DFT results

formula	space group	expt.	theory	remark	result
HgCe2K3S6	C2/m	-	HSE06	-	calculated direct band gap 0.53 eV
MoNaK2O3F3	P4_2nm	-	HSE06	-	calculated direct band gap 4.65 eV; calculated band-gap energy (incl. SOC) 4.65 eV
α-TeO2	P41212	smallest direct gap = 3.79 eV (alpha-TeO2 (paratellurite), powder, diffuse reflectance spectroscopy), optical gap = 3.75 eV (α)	HSE06	-	calculated direct band gap 4.21 eV; calculated band-gap energy (incl. SOC) 4.06 eV; calculated spin-orbit-corrected direct band-gap energy 4.11 eV
InRbSiO4	P31c	-	HSE06	-	calculated direct band gap 4.66 eV; calculated band-gap energy (incl. SOC) 4.66 eV
serpentine Ni3Ge2O9H4	P31m	-	HSE06	-	calculated direct band gap 3.15 eV
CrGa2BiO6	C2/c	-	r2SCAN+U	-	calculated direct band gap 2.73 eV; calculated band-gap energy (incl. SOC) 2.51 eV
C12H22Cl2CoN2O12	P-1	-	HSE06	-	calculated direct band gap 3.90 eV
HfInCuSe2S	Cmcm	-	HSE06	-	calculated direct band gap 1.16 eV; calculated band-gap energy (incl. SOC) 1.15 eV; calculated spin-orbit-corrected direct band-gap energy 1.15 eV
HfCrLi2S4	P2/m	-	HSE06	-	calculated direct band gap 0.54 eV
C15H7NO3	P2_1	-	HSE06	-	calculated direct band gap 2.12 eV; calculated band-gap energy (incl. SOC) 2.11 eV
Ba5As2OS	Cmc2_1	-	HSE06	-	calculated direct band gap 1.15 eV; calculated band-gap energy (incl. SOC) 1.13 eV
MnFeBr6	C2/c	-	HSE06	-	calculated direct band gap 1.25 eV
C6H4BrNO3	P2_1/c	-	r2SCAN+rVV10	-	calculated direct band gap 1.67 eV
CuHg2AlS4	I-4	-	HSE06	-	calculated direct band gap 1.34 eV; calculated band-gap energy (incl. SOC) 1.32 eV; calculated spin-orbit-corrected direct band-gap energy 1.32 eV
K2LiBaBr5	Cmc21	-	r2SCAN+rVV10	-	calculated direct band gap 4.89 eV
TiNdLiO4	P4/nmm	-	HSE06	4f levels left out	calculated direct band gap 4.14 eV
NbPOCl8	Pnma	-	HSE06	-	calculated direct band gap 3.63 eV; calculated band-gap energy (incl. SOC) 3.59 eV
BiK2IO6	Fm-3m	-	HSE06	-	calculated direct band gap 3.19 eV; calculated band-gap energy (incl. SOC) 1.95 eV; calculated spin-orbit-corrected direct band-gap energy 3.03 eV
PaTlCl5	C2/c	-	HSE06	-	calculated direct band gap 3.27 eV
AlAcH6	R-3m	-	r²SCAN	-	calculated direct band gap 3.95 eV; calculated band-gap energy (incl. SOC) 3.11 eV
CuCrTiS4	P2/m	-	HSE06	-	calculated direct band gap 0.46 eV
C14H16N4O3	P-1	-	HSE06	-	calculated direct band gap 3.35 eV; calculated band-gap energy (incl. SOC) 3.34 eV
LiGa4I5	I4	-	HSE06	-	calculated direct band gap 2.23 eV; calculated band-gap energy (incl. SOC) 2.17 eV; calculated spin-orbit-corrected direct band-gap energy 2.17 eV
SnCoF6	R-3	-	GW (G0W0@r2SCAN)	-	calculated direct band gap 5.52 eV; calculated band-gap energy (incl. SOC) 5.50 eV; Z_VBM 0.74; quasiparticle residue at the bottom of the conduction band 0.82